Simulation summary

- Nb1 P1 V1 (space group P31m): TM DOS near EF (about ±0.4 eV) 0.641 states/eV per atom
- CuH6N2Br (space group C2/c): Hartree-Fock theoretical maximum bandgap in the neighbourhood of the Fermi energy 11.35 eV, theoretical HOMO-LUMO gap 11.35 eV
- Mg3 Zr4(0001) slab (space group P6_3/m), slab thickness = 9.9 Å: hybrid DFT (HSE06) theoretical band gap 0.0 eV
- pentaniobium trisilicide (space group Fmmm), Y replacing Nb (site 3 of 3), site fraction 1/20: DFT (LDA) DOS near EF (about ±0.4 eV) 0.417 states/eV per atom
- C2 Ge2 Si3 (space group Cm), neutral missing Ge atom (site 3 of 4), 42 atoms per supercell, pure elements as reference: r²SCAN+SOC (remark: doubtful: it includes the strain energy of another functional's geometry) defect formation energy 4.1 eV
- Al6 As1 N1 Sb4 (space group C2), neutral missing Sb atom (site 4 of 4), 36 atoms per supercell, pure elements as reference: hybrid DFT (HSE06) (remark: doubtful: it includes the strain energy of another functional's geometry) defect formation energy 2.6 eV
- C1 N1 O2 Sc4(100) slab (space group I4/mmm), slab thickness = 4.5 Å: DFT (PBEsol) (remark: doubtful) DOS near EF (about ±0.2 eV) 0.315 states/eV per atom
- Fe2 Pd1 Rh1 (space group P4/mmm), neutral missing Pd atom, 32-atom host supercell: DFT (PBEsol) DOS near EF (about ±0.4 eV) 0.922 states/eV per atom, net spin magnetisation per cell 0.000 μB, maximum local spin moment 2.902 μB
- SrRuPF (space group P4/nmm), (100) surface, 4.0 Å film: r²SCAN+SOC CBM depth below vacuum 3.8 eV
- Ba2YTaO6 (space group I4/m), (100) surface, 8.9 Å film: PET-OMAD-S+D3(BJ) (machine-learned potential) γ_surf 1.6 J m⁻²
- Li1 O2 Sb1 (space group P4/nmm): SevenNet-0 (machine-learned potential) mean atomic volume 13 A^3/atom
- RbK3Au2Sb2 (space group Pm), neutral Rb vacancy, 32-atom cell: DFT (PBEsol) (remark: doubtful) net spin magnetisation per cell 0.142 μB, maximum local spin moment 0.009 μB
- Ba1 Ge1 N4 Sn1 Sr1 (space group I-4): MACE-MPA-0 (machine-learned potential) mean atomic volume 17 A^3/atom
- Au1 Bi1 In1 Ni3(11-20) slab (space group P3m1), slab thickness = 8.8 Å: DFT (LDA) (remark: doubtful: it includes the strain energy of another functional's geometry) γ_surf 1.1 J m⁻²
- Heusler NbCo2Al (space group Fm-3m): N12 DOS near EF (about ±0.4 eV) 0.544 states/eV per atom, spin polarisation near the Fermi level 10.15 %, maximum local spin moment 0.976 μB [experiment: ordered moment = 0.67 μB (for Co)]
- Nb1 Rh1(110) slab (space group Pmma), slab thickness = 7.8 Å: DFT (r2SCAN) mean nearest-neighbor separation 2.602 angstrom, separation of the film's two opposite outermost atomic planes 6.978 angstrom, minimum nearest-neighbour distance 2.522 angstrom
- Ca1 Ge2 Mn1 Ru1 (space group I-4m2): DFT (r2SCAN) (remark: doubtful: it includes the strain energy of another functional's geometry) E_f -0.5 eV atom⁻¹
- K2 Li3 Na1 Ni2 O4 (space group C222): DFT (r2SCAN) E_f -1.3 eV atom⁻¹
- Ba1 La1 Zn4 (space group P6/mmm): r²SCAN+SOC DOS near EF (about ±0.4 eV) 0.721 states/eV per atom
- Ge1 In1 N2 Ti4(11-20) slab (space group P-6m2), slab thickness = 6.0 Å: hybrid DFT (HSE06) (remark: doubtful: it includes the strain energy of another functional's geometry) γ_surf 1.9 J m⁻²
- Mo1 Pd1 Ti2(110) slab (space group Fm-3m), slab thickness = 6.6 Å: HSE12s theoretical band gap 0.0 eV
- Ni6Ag2SnPb11 (space group Pm): SevenNet-0 (machine-learned potential) E_f 0.0 eV atom⁻¹
- Ba1 Co1 O6 Os1 (space group P312): MACE-MPA-0 (machine-learned potential) mean atomic volume 15 A^3/atom
- Au4 Pt5 (space group I4/mmm), neutral missing Pt atom (next to 6 Au and 6 Pt), 27-atom host supercell: hybrid DFT (HSE06) DOS near EF (about ±0.4 eV) 0.598 states/eV per atom
- Bi1 Sb2 Sc4 (space group I-42d), Cd replacing Sb, site fraction 1/8: r²SCAN+SOC DOS near EF (about ±0.4 eV) 0.940 states/eV per atom
- AgCu2 (space group P-3m1), (11-20) surface, 5.4 Å film: hybrid DFT (HSE06) theoretical band gap 0.0 eV
- chalcopyrite copper gallium telluride, Bi replacing Cu, site fraction 1/8: hybrid DFT (HSE06) (remark: doubtful: it includes the strain energy of another functional's geometry) ΔE_sub 3.6 eV
- Co1 Cr6 Ru1 (space group Pm-3): SevenNet-0 (machine-learned potential) ΔH_mix relative to Cr3Ru (Pm-3n) and Cr3Co (Pm-3n) 0.366 meV per atom
- Ag2 Al2 Mg6 Pd1 Pt1 Y6 (space group P-6): BEEF-vdW theoretical band gap 0.0 eV
- In3 Pd12 Pt1 (space group P4/mmm), Ag replacing In (site 1 of 2), site fraction 1/6: DFT (PBEsol) ΔE_sub 1.8 eV
- Ca1 Cu2 Ga4 Y1(010) slab (space group Amm2), slab thickness = 10.6 Å: DFT (LDA) theoretical band gap 0.0 eV
- rubidium hexafluorobismuthate(11-20) slab (space group R-3), slab thickness = 3.9 Å: DFT (PBEsol) CBM depth below vacuum 6.1 eV